{"formula": "ScLuSb", "sg": "I4/mmm, No. 139", "xc": "GGA-PBEsol", "formation energy from the elements [eV per atom]": -0.80}
{"formula": "TiCo5Al4", "sg": "P4/mmm", "case": "+3% uniaxial strain along [110]", "xc": "GGA-PBEsol", "lattice constant a [angstrom]": 2.916, "length of lattice vector c [angstrom]": 13.93, "volumetric mass density [g cm⁻³]": 6.317, "average nearest-neighbor distance [angstrom]": 2.452, "shortest Al–X distance (X in the first shell) [angstrom]": 2.442, "maximum distance from Al to its first-shell neighbors [angstrom]": 2.916}
{"formula": "Ba2RuHgN", "sg": "P4/mmm", "xc": "HSE", "atomic volume [Å³ per atom]": 25.8}
{"formula": "GeSe", "sg": "P6_3/mmc, No. 194", "case": "pressurized to 1 GPa", "xc": "GGA-PBEsol", "atomic volume [Å³ per atom]": 21.5, "measured": "GeSe (Pnma) at ambient pressure: volume 22.57 Å³/atom (diffraction)"}
{"formula": "GaInRb2As2O", "sg": "Cm, No. 8", "xc": "r²SCAN", "remark": "doubtful", "hole effective mass mh* harmonically averaged over directions [m_e]": 0.403}
{"formula": "CuHg5Ag", "sg": "I4mm, No. 107", "xc": "GGA-PBEsol", "atomic volume [Å³ per atom]": 19.6}
{"formula": "MgS", "sg": "P63mc", "xc": "GGA-PBEsol", "hole effective mass mh* harmonically averaged over directions [m_e]": 0.745}
{"formula": "La2TiN2Te2", "sg": "I4/mmm", "case": "on the lattice of La2TiN2Se2", "xc": "SCAN+rVV10", "theoretical energy gap [eV]": 0.00}
{"formula": "NpP2", "sg": "P4/nmm, No. 129", "xc": "HSE", "average DOS within approximately ±0.2 eV of the Fermi level [states/eV per atom]": 0.335, "spin polarization around the Fermi energy [%]": 40.20, "largest on-site spin moment [μB]": 2.852}
{"formula": "Fe3CoTa4", "sg": "I4/mmm, No. 139", "xc": "PBEsol+DMFT", "long-time d-shell moment in the paramagnet (maximum over sites) [μB]": 0.869, "maximum short-time (τ = 0) d-shell moment [μB]": 1.849, "quasiparticle mass renormalisation": 2.234}
{"formula": "Cs4Au2PBi", "sg": "Amm2, No. 38", "case": "same cell size and shape as Cs4Ag2PBi", "xc": "DD-RSH-CAM", "theoretical lowest direct band-gap energy E_dir [eV]": 1.704, "optical transition energy (median) [eV]": 3.808}
{"formula": "Zn4Ni8Ti2ScZr", "sg": "I4/mmm, No. 139", "xc": "r²SCAN", "theoretical energy gap [eV]": 0.00}
{"formula": "Ga2Mg5Eu", "sg": "Immm, No. 71", "xc": "GGA-PBEsol", "net spin moment [μ_B/atom]": 0.87}
{"formula": "InK3H2F4", "sg": "C2/m, No. 12", "xc": "PET-MAD-S 1.6 (machine-learned potential)", "remark": "without LO-TO splitting", "maximum zone-center phonon frequency (no LO-TO splitting) [cm⁻¹]": 1671}
{"formula": "Al2PtW4Nb", "sg": "Pm, No. 6", "xc": "PET-OMAD-S (machine-learned potential)", "minimum optical phonon frequency ω_min at the Γ point (imaginary modes negative) [cm⁻¹]": 72.60}
{"formula": "GaSb3S3Te3", "sg": "Pm, No. 6", "case": "uniaxial strain ∥ [010]: -0.5%", "xc": "rev-vdW-DF2", "elastic strain energy [meV/atom]": 0.171, "σ_uniaxial (tensile > 0) [GPa]": -0.375}
{"formula": "Zn3Rh4Sb", "sg": "I4/mmm, No. 139", "xc": "PET-MAD-S 1.6 (machine-learned potential)", "Hill-averaged shear modulus GH [GPa]": 74.90, "Young's modulus (Voigt–Reuss–Hill average) [GPa]": 195.8, "elastic stiffness constant C11 [GPa]": 278.2, "elastic stiffness constant C12 [GPa]": 101.4, "elastic stiffness constant C13 [GPa]": 127.3, "elastic stiffness constant C33 [GPa]": 255.0}
{"formula": "Ru2As3P", "sg": "Pm", "xc": "HSE", "remark": "doubtful: it includes the strain energy of another functional's geometry", "formation energy from the elements [eV per atom]": -0.65}
{"formula": "HfAg3Br7", "sg": "Cm, No. 8", "xc": "AM05", "remark": "doubtful: it includes the strain energy of another functional's geometry", "formation energy from the elements [eV per atom]": -0.83}
{"formula": "CdNiOS", "sg": "P4/nmm", "xc": "BLYP", "average DOS within approximately ±0.2 eV of the Fermi level [states/eV per atom]": 0.582}
{"formula": "CSe2", "sg": "P42/mnm", "xc": "r2SCAN+D3(BJ)", "bulk modulus B [GPa]": 5}
{"formula": "Cu4Cd2Ge2SeSTe6", "sg": "Cm", "case": "+3% biaxial strain in the (001) plane", "xc": "r²SCAN", "atomic volume [Å³ per atom]": 27.7}
{"formula": "Te2O3F2", "sg": "P-1, No. 2", "xc": "r2SCAN+D3(BJ)", "maximum distance from Te to its first-shell neighbors [angstrom]": 2.438}
{"formula": "DyLi2Pb", "sg": "Fm-3m", "xc": "GGA-PBEsol", "volumetric mass density [g cm⁻³]": 7.830}